At the GW (G₀W₀@LDA) level, hafnium orthosilicate in Cmmm, orthorhombic shows a calculated smallest valence-to-conduction band gap at the same k-point of 3.974 eV.
At the PBE0@PBE level, ordered Mg0.5Zn0.5O in R-3m, rhombohedral ((0001) plane strained biaxially by -0.8%) shows a calculated smallest valence-to-conduction band gap at the same k-point of 5.317 eV. As measured, Mg0.5Zn0.5O (alloy, P63mc) has a band gap of 4.5 eV (film).
According to HSE06@PBE, zirconium(IV) chloride in P2/c, monoclinic (under uniaxial strain of -3% in the [100] direction, other dimensions fixed) has a calculated smallest valence-to-conduction band gap at the same k-point of 5.164 eV.
According to DFT-r2SCAN, germanium-I has a calculated smallest valence-to-conduction band gap at the same k-point of 0.376 eV.
According to HSE06@PBE, InGa2B3N6 in P3m1, trigonal (at 1.5 GPa) has a calculated smallest valence-to-conduction band gap at the same k-point of 1.684 eV.
At the DFT-PBE level, LuAl3O6 in R3, rhombohedral shows a calculated smallest valence-to-conduction band gap at the same k-point of 4.914 eV.
At the HSE06@PBE level, ZrGeO4 in I41/a (+0.75% uniaxial strain along [001]) shows a calculated smallest valence-to-conduction band gap at the same k-point of 6.123 eV.
At the DFT-r2SCAN level, LaYLu2O6 in P4/mmm, tetragonal shows a calculated smallest valence-to-conduction band gap at the same k-point of 1.435 eV.
At the DFT (LDA) level, silicon dioxide in P1, triclinic ((001) plane strained biaxially by +2%) shows a calculated smallest valence-to-conduction band gap at the same k-point of 6.693 eV. In experiments on unstrained SiO2 (P42/mnm), the optical gap is 8.75 eV (single crystal, 290 K, optical absorption threshold).
According to PBE0@PBE, rhombohedral silver bismuth diselenide has a calculated smallest valence-to-conduction band gap at the same k-point of 1.678 eV.
According to HSE06@PBE, alpha-molybdic oxide (uniaxial strain ε = -1% along [100]) has a calculated smallest valence-to-conduction band gap at the same k-point of 4.287 eV. Experiment gives MoO3 (orthorhombic alpha-MoO3, Pnma) a smallest direct gap of 3.2 eV (nanostructure, diffuse reflectance spectroscopy).
According to HSE06@PBE, ordered In0.5Ga0.5N in P3m1, trigonal (at 6 GPa) has a calculated smallest valence-to-conduction band gap at the same k-point of 1.346 eV. Experimentally, In0.5Ga0.5N (alloy, wurtzite, P63mc) has a band gap of 1.75 eV (film, 295 K, optical absorption).
At the DFT-HSE06 level, Ge2SiN4 in Pm, monoclinic shows a calculated smallest valence-to-conduction band gap at the same k-point of 4.760 eV.
According to DFT-HSE06, Ti2PbSnO6 in R-3, rhombohedral has a calculated smallest valence-to-conduction band gap at the same k-point of 3.101 eV.
According to HSE03, SiSe2 in Ibam (-1.2% uniaxial strain along [001]) has a calculated smallest valence-to-conduction band gap at the same k-point of 2.464 eV.
According to DFT (LDA), zinc tin diarsenide in P-4m2, tetragonal (lattice fixed to that of ZnSnP2) (remark: doubtful: the gap is so narrow that the bands may be crossed or inverted) has a calculated smallest valence-to-conduction band gap at the same k-point of 0.218 eV. In experiments on unstrained ZnSnAs2 (chalcopyrite, I-42d), the band gap is 0.73 eV (at Γ).
According to DFT (LDA), a sheet of GeSb2Te4 (+2% biaxial strain in its plane) (remark: doubtful: the gap is so narrow that the bands may be crossed or inverted) has a calculated smallest valence-to-conduction band gap at the same k-point of 0.435 eV.
According to PBEsol+D3(BJ), BiSbSe3 in Cm, monoclinic has a calculated smallest valence-to-conduction band gap at the same k-point of 0.203 eV.
According to WC, Pb2HfSnO6 in Pmm2, orthorhombic has a calculated smallest valence-to-conduction band gap at the same k-point of 2.423 eV.
According to DFT-PBE, ordered Ga0.5Al0.5N in Cm, monoclinic has a calculated smallest valence-to-conduction band gap at the same k-point of 2.775 eV.
According to DFT-PBE, ordered In0.5Ga0.25Al0.25N in Pm, monoclinic (under uniaxial strain of +2% in the [001] direction, other dimensions fixed) has a calculated smallest valence-to-conduction band gap at the same k-point of 0.644 eV.
At the DFT-PBEsol level, Zn2AsF in R3m, rhombohedral (at 5 GPa) (remark: doubtful: the gap is so narrow that the bands may be crossed or inverted) shows a calculated smallest valence-to-conduction band gap at the same k-point of 0.021 eV.
At the AM05 level, Sr2SnZrS2O4 in I4/m, tetragonal shows a calculated smallest valence-to-conduction band gap at the same k-point of 2.531 eV.
At the DFT-HSE06 level, Ba2TiSnO6 in Amm2, orthorhombic (uniaxial strain ε = +1.6% along [100]) shows a calculated smallest valence-to-conduction band gap at the same k-point of 4.038 eV.
According to PBE+D3, GeSi2N4 in P21/m (-1.2% biaxial strain in the (001) plane) has a calculated smallest valence-to-conduction band gap at the same k-point of 3.751 eV.
According to HSE06@PBE, GaAl2N3 in Immm, orthorhombic (uniaxial strain ε = +0.8% along [100]) has a calculated smallest valence-to-conduction band gap at the same k-point of 4.101 eV. Measurements on GaAl2N3 (alloy, P63mc) find a band gap of 4.87 eV (film, optical transmittance and reflectance).
According to GW (G₀W₀@PBE), WTeO6 in R-3 has a calculated smallest valence-to-conduction band gap at the same k-point of 3.396 eV.
At the GW (G₀W₀@PBEsol) level, ordered Ge0.25Si0.75O2 in Immm, orthorhombic shows a calculated smallest valence-to-conduction band gap at the same k-point of 6.581 eV.
According to revTPSS, BaPbPI in Pmm2 (on the lattice of BaPbAsI) (remark: doubtful: the gap is so narrow that the bands may be crossed or inverted) has a calculated smallest valence-to-conduction band gap at the same k-point of 0.885 eV.
According to GLLB-SC, SnF2Br2 in Cmmm, orthorhombic has a calculated smallest valence-to-conduction band gap at the same k-point of 3.240 eV.
According to DFT-r2SCAN, MgGe2Sn3O6 in P4mm, tetragonal has a calculated smallest valence-to-conduction band gap at the same k-point of 2.180 eV.
At the DFT-HSE06 level, Zn3S2Se in P3m1, trigonal ((0001) plane strained biaxially by -4.5%) shows a calculated smallest valence-to-conduction band gap at the same k-point of 2.563 eV.